Simulation summary

| compound | space group | case | theory | remark | result | expt. |
|---|---|---|---|---|---|---|
| Cu$_4$AuZr | #216 | -1.6% biaxial strain parallel to (111) | PBEsol | - | electronic DOS in a window of about ±0.2 eV centered on the Fermi energy 0.556 states/eV per atom; elastic strain energy 7.139 meV/atom; mean in-plane stress (negative in compression) -5.325 GPa | - |
| MgNiCuZn | F-43m | at 10 GPa | PBEsol | - | mean atomic volume 12.0 Å³/atom | - |
| AlGa$_2$B$_2$N$_5$ | #44 | - | rVV10 | - | mean atomic volume 9.1 Å³/atom | - |
| CuIr$_2$Zr | #123 | - | HSE12s | - | mean atomic volume 14.9 Å³/atom | - |
| Pb2O3 | P21/c | +3% uniaxial strain along [100] | DD-RSH-CAM | - | calculated smallest valence-to-conduction band gap at the same k-point 2.592 eV | - |
| TiTaSi$_2$C$_4$ | #156 | - | r2SCAN | - | lowest ω$_{opt}$(Γ) (< 0 if imaginary) 78.51 cm⁻¹ | - |
| gamma′-Co$_3$Ti | - | -1.2% biaxial strain parallel to (110) | r2SCAN | doubtful | mean atomic volume 11.4 Å³/atom | unstrained Co3Ti (Pm-3m): volume 11.38 Å³/atom (diffraction) |
| IrAuTe$_2$ | #166 | - | PBEsol | - | mean atomic volume 27.1 Å³/atom | - |
| TiSn2Se6 | C2/m | - | HSE06+D3(BJ) | - | calculated band gap E$_g$ 0.46 eV | - |
| ordered Zn$_{0.5}$Cd$_{0.5}$Te | #115 | - | HSE06 | doubtful: it includes the strain energy of another functional's geometry | E$_{mix}$ (ref. CdTe and ZnTe, both F-43m) 10.25 meV/atom | - |
| 9R-BaSiO$_3$ | - | ε_[1-100] = -1.5%, uniaxial | r2SCAN | - | mean atomic volume 11.7 Å³/atom | - |
| Mo$_2$V$_3$ | #139 | - | r2SCAN | - | formation energy -0.11 eV atom⁻¹ | - |
| Nb$_4$Ta$_3$ | #139 | - | r2SCAN | - | electronic DOS in a window of about ±0.2 eV centered on the Fermi energy 1.423 states/eV per atom | - |
| GaO | #44 | ε_[010] = +0.5%, uniaxial | vdW-DF3-opt1 | - | calculated smallest valence-to-conduction band gap at the same k-point 1.506 eV | - |
| In$_4$Pt | #221 | - | SOGGA | - | electronic DOS in a window of about ±0.2 eV centered on the Fermi energy 0.508 states/eV per atom | - |
| SnAu$_2$Cu$_3$ | #12 | - | PBEsol | - | mean atomic volume 15.2 Å³/atom | - |
| TiRb$_2$Cl$_4$Br$_2$ | #139 | - | LDA | - | mean atomic volume 25.9 Å³/atom | - |
| PtCa$_2$H$_4$ | #139 | - | r2SCAN | - | lowest ω$_{opt}$(Γ) (< 0 if imaginary) 119.7 cm⁻¹ | - |
| ordered NaBr$_{0.75}$I$_{0.25}$ | #221 | - | PBE0 | - | calculated band gap E$_g$ 5.78 eV | - |
| SnZrYC | #164 | using the ScZrSnC cell parameters | r2SCAN+SOC | - | electronic DOS in a window of about ±0.2 eV centered on the Fermi energy 0.329 states/eV per atom | - |
| AlSiTe3 | C2/m | - | rVV10 | - | lowest ω$_{opt}$(Γ) (< 0 if imaginary) 60.23 cm⁻¹ | - |
| MgCaTe$_2$ | #166 | - | PBEsol | - | lowest ω$_{opt}$(Γ) (< 0 if imaginary) 81.52 cm⁻¹; orientationally averaged electronic relative permittivity ε$_r$,∞ 7.672; average linear thermal expansion coefficient at 300 K 16.51 ppm/K; linear thermal expansion coefficient perpendicular to the c axis at 300 K 17.16 ppm/K; linear expansion coefficient α$_{∥c}$ at 300 K 15.21 ppm/K; Grüneisen parameter at 300 K 1.592 | - |
| PbSnSSe | C2/m | - | PBEsol | - | lowest ω$_{opt}$(Γ) (< 0 if imaginary) 25.00 cm⁻¹ | - |
| Fe5Ga | Cmmm | +0.8% biaxial strain in the (001) plane | LDA | - | electronic DOS in a window of about ±0.2 eV centered on the Fermi energy 0.964 states/eV per atom; DOS spin polarization near E$_F$ -18.00 %; largest local magnetic moment (spin contribution) 2.329 μB | - |
| CsMg4PAs2 | P4/mmm | +2% biaxial strain in the (100) plane, other dimensions held | HSE06 | without LO-TO splitting | ω$_{max}$(Γ) 317 cm⁻¹ | - |
| L11 PdPt | #166 | - | TASK | - | electronic DOS in a window of about ±0.2 eV centered on the Fermi energy 1.785 states/eV per atom; mean magnitude of the group velocity on the Fermi surface 3.600 10⁵ m/s | - |
| Ti2Ta2C3 | C2/m | - | PBEsol | without LO-TO splitting | ω$_{max}$(Γ) 717 cm⁻¹ | - |
| ordered In$_{0.75}$Ga$_{0.25}$Te$_{0.5}$Se$_{0.25}$S$_{0.25}$ | #8 | +2.25% shear deformation between [001] and [010] | r2SCAN+D3(BJ) | - | lowest ω$_{opt}$(Γ) (< 0 if imaginary) 39.10 cm⁻¹ | - |
| Cu$_2$InSb | #47 | - | r2SCAN | - | formation energy 0.20 eV atom⁻¹ | - |
| Bi$_2$O$_2$Se | #139 | +3% biaxial strain parallel to (110) | PBEsol | - | lattice constant a 3.901 angstrom; c 12.51 angstrom; calculated density 9.232 g/cc; average distance from each atom to its closest neighbor 2.519 angstrom; smallest first-neighbour distance of oxygen 2.331 angstrom; first-shell O bond distance (max.) 2.331 angstrom | unstrained Bi2O2Se (body-centred tetragonal layered, I4/mmm): a = 3.89 Å (X-ray diffraction) |
| AlGa$_4$InAs$_6$ | #156 | - | r2SCAN | - | mean atomic volume 23.7 Å³/atom | - |
| ScSeO3Cl | P21/m | - | r2SCAN | - | mean atomic volume 17.4 Å³/atom | - |